NiO$_{2}$ in Pnma, temperature: 300 by r2SCAN+U => lattice thermal conductivity in its best direction at 300 K by the Boltzmann equation in r2SCAN+U 143.86 W/(m K), mean lattice thermal conductivity with one isotope of each element at 300 K by the Boltzmann equation in r2SCAN+U 84.98 W/(m K), share of the heat-carrying phonons' scattering that is by four-phonon collisions at 300 K by the Boltzmann equation in r2SCAN+U 1.9 %, free path beyond which half of the heat is carried at 300 K by the Boltzmann equation in r2SCAN+U 109.3 nm, lattice thermal conductivity along a at 300 K by the Boltzmann equation in r2SCAN+U 32.94 W/(m K), lattice thermal conductivity along b at 300 K by the Boltzmann equation in r2SCAN+U 59.09 W/(m K)
wurtzite MgO in P6$_{3}$mc by r2SCAN0 => theoretical band gap 6.41 eV [measured: MgO (Fm-3m): band gap 7.7 eV (approximate)]
Sc$_{8}$O$_{5}$N in Pmmm, spin-orbit: if heavy by r2SCAN with the coupling to phonons => Sommerfeld coefficient γ in r2SCAN, with any correction for spin-orbit coupling 18.85 mJ/(mol K²)
Sr$_{14}$Ge$_{11}$N$_{6}$ in Pmmn, (010) surface plane by r2SCAN+rVV10 => work function 3.15 eV
BeGa2O4 in I-42d, (101) surface by DFT (r2SCAN) => surface energy 1.47 J/m²
PbBi2MgTi2O9 in P1 by hybrid DFT (HSE06) => net moment 0.00 μB per atom
SnIrHf in P-62c, (11-23) surface plane by DFT (r2SCAN) => surface energy 1.58 J/m²
Mn$_{3}$VTa$_{2}$ in P-3m1, (01-12) surface plane, nonmagnetic calculation by DFT (r2SCAN) => work function 4.74 eV
NbYN$_{2}$ in P6$_{3}$/mmc by DFT (r2SCAN) => bulk modulus 246 GPa
In$_{5}$CsTe$_{8}$ in P2, temperature: 600, bands: hse06, carriers: holes, doping: 19 by AMSET without the carriers' screening of phonons (r2SCAN's bands fitted to HSE06's, with spin-orbit coupling) => mobility of holes at 600 K by AMSET 4 cm²/(V s), mobility of holes at 600 K by AMSET along the second-best axis 6 cm²/(V s), share of polar phonons in the pure crystal's scattering of holes at 600 K 85 %, rate at which polar phonons scatter holes in the pure crystal at 600 K 339.6 per ps, mobility with 10¹⁹ holes per cm³ at 600 K by AMSET 3 cm²/(V s), conductivity with 10¹⁹ holes per cm³ at 600 K by AMSET 6 S/cm
LiSb$_{3}$O$_{8}$ in P2$_{1}$/c by DFT (r2SCAN) => density 6.22 g/cm³, energy above competing phases 22 meV/atom, cohesive energy 4.30 eV/atom
InNb$_{3}$TiZr in P4mm by r2SCAN+rVV10 => energy of formation -0.13 eV per atom
CuAgO$_{2}$ in C2/m by r2SCAN+U => bulk modulus 68 GPa [measured: bulk modulus 118.2 GPa (high-pressure X-ray powder diffraction to 36 GPa)]
K6(XeO6)(O2) in P-1 by r2SCAN with independent particles and G0W0's gap, where absorption reaches 1 per μm => photon energy at which absorption reaches 1 per μm 4.00 eV
In$_{8}$Ag$_{2}$Rh$_{7}$ in I4/mmm, gap: HSE06 by Meep, on PBEsol => mask's difference in best focus between two pitches 5.7 nm, contrast of the mask's dense lines 96.8 %
CuBS$_{2}$ in R3c by a fit to the RPA's screening (on r2SCAN's bands) => inverse range of the screening 1.28 Å⁻¹